First-principles data

Crystal & Symmetry & experimental value & Functional & Remark & Result \\
\hline
hexagonal GeMgMn₆Sn₅ & P6mm & - & LDA & doubtful: it includes the strain energy of another functional's geometry & E_form 0.21 eV atom⁻¹ \\
9R-ZnS & R3m & ZnS (16-layer polytype, P63mc): volume 19.78 Å³/atom (diffraction) & SevenNet-l3i5 (machine-learned potential) & - & atomic volume 20.3 Å^3/atom \\